MgTiSnO5 (Cmc21); DFT-LDA; mean atomic volume: 11.9 A^3/atom
ordered Ga$_{0.8}$Al$_{0.2}$P (R3m, no. 160); PET-MAD-S 1.6+D3(BJ) (machine-learned potential); mean atomic volume: 20.0 A^3/atom
strontium calcium magnesium oxide (SrCaMg$_{2}$O$_{8}$) (P$\bar{1}$, no. 2); DFT (PBEsol); mean atomic volume: 11.5 A^3/atom
CuTiSn intermetallic (P6$_{3}$mc, no. 186); PET-OMat-S (machine-learned potential); mean atomic volume: 17.1 A^3/atom
α-quartz GeO2 (P3221); rigid-ion Morse (force field); mean atomic volume: 16.6 A^3/atom [lab value: volume = 13.54 Å³/atom (298 K, diffraction)]
HfSnTeSSe$_{2}$ (P1, no. 1); r2SCAN meta-GGA; mean atomic volume: 33.9 A^3/atom
cobalt iridium silicide (CoIrSi$_{4}$) (P4/mmm, no. 123); PET-OMat-S (machine-learned potential); mean atomic volume: 14.2 A^3/atom
Rh$_{2}$CoNiTi$_{3}$Al (Amm2, no. 38); DFT (PBEsol); mean atomic volume: 13.5 A^3/atom
ordered In$_{0.5}$Ga$_{0.5}$S (R3m, no. 160); SevenNet-0+D3(BJ) (machine-learned potential); mean atomic volume: 23.6 A^3/atom
KAg$_{2}$AsO$_{4}$ (I$\bar{4}$2m, no. 121); DFT (PBEsol); mean atomic volume: 15.0 A^3/atom [lab value: volume = 15.42 Å³/atom (293 K, diffraction)]
nickel boride (Ni$_{2}$B) (I4/mcm, no. 140); DFT-LDA; mean atomic volume: 8.2 A^3/atom [lab value: volume = 8.82 Å³/atom (diffraction)]
cubic GeTe (Fm$\bar{3}$m, no. 225); DFT (PBE); mean atomic volume: 27.1 A^3/atom [lab value: volume = 27.27 Å³/atom (diffraction)]
Sn$_{2}$SiGeO$_{8}$ (P1, no. 1); SevenNet-l3i5 (machine-learned potential); mean atomic volume: 19.0 A^3/atom
InCu3O2 (R-3m); SevenNet-0 (machine-learned potential) (remark: doubtful: it relaxed to a cell whose proportions differ from the given one's by over 8%); mean atomic volume: 14.7 A^3/atom
Bi$_{3}$SbTe$_{6}$ (Cm, no. 8); SevenNet-0+D3(BJ) (machine-learned potential); mean atomic volume: 33.0 A^3/atom
K$_{2}$NO$_{8}$I (I$\bar{4}$m2, no. 119); DFT (PBE); mean atomic volume: 18.3 A^3/atom
Zn$_{4}$Cd$_{4}$S$_{4}$Se$_{3}$Te (Pm, no. 6); Stillinger-Weber (force field); mean atomic volume: 24.4 A^3/atom
Zr$_{4}$SiN$_{3}$ (P2/m, no. 10); r2SCAN meta-GGA; mean atomic volume: 14.1 A^3/atom
lead magnesium selenide (PbMgSe$_{2}$) (R$\bar{3}$m, no. 166); PET-OMat-S (machine-learned potential); mean atomic volume: 25.4 A^3/atom
FeMo$_{3}$ intermetallic (Fm$\bar{3}$m, no. 225); EAM (force field); mean atomic volume: 14.7 A^3/atom
zirconium tantalum niobium nitride (ZrTaNb$_{4}$N$_{6}$) (Cm, no. 8); PET-MAD-S 1.6 (machine-learned potential); mean atomic volume: 11.2 A^3/atom
Ta$_{2}$TiGe$_{2}$Si$_{4}$ (C222, no. 21); PET-MAD-S 1.6 (machine-learned potential); mean atomic volume: 14.7 A^3/atom
HfZrO4 (C2/m); MACE-MPA-0 (machine-learned potential); mean atomic volume: 11.2 A^3/atom
cobalt nickel silicide (CoNiSi$_{4}$) (R$\bar{3}$m, no. 166); DFT (PBEsol); mean atomic volume: 12.6 A^3/atom
GeSi$_{2}$O$_{6}$ (C2, no. 5); DFT (PBE); mean atomic volume: 13.6 A^3/atom
ordered CdSe$_{0.5}$Te$_{0.5}$ (Cm, no. 8); DFT (PBEsol); mean atomic volume: 31.2 A^3/atom
cubic CuTi$_{2}$S$_{4}$; DFT (PBE); mean atomic volume: 17.9 A^3/atom [lab value: volume = 17.89 Å³/atom (293 K, diffraction)]
yttrium tantalum gallium arsenide (YTaGa$_{2}$As$_{2}$) (F222, no. 22); PET-MAD-S 1.6 (machine-learned potential); mean atomic volume: 18.3 A^3/atom
C49 TiSi$_{2}$ (Cmcm, no. 63); DFT (PBEsol); mean atomic volume: 13.9 A^3/atom [lab value: TiSi2 (Fddd): volume = 14.14 Å³/atom (diffraction)]
PbGeSSe (Pmn2$_{1}$, no. 31); PET-OMAD-S (machine-learned potential); mean atomic volume: 24.1 A^3/atom
Cd$_{3}$STe$_{2}$ (P31m, no. 157); DFT-LDA; mean atomic volume: 29.4 A^3/atom
NbMoIr2Si2 (Pmc21); r2SCAN meta-GGA (remark: doubtful); mean atomic volume: 14.6 A^3/atom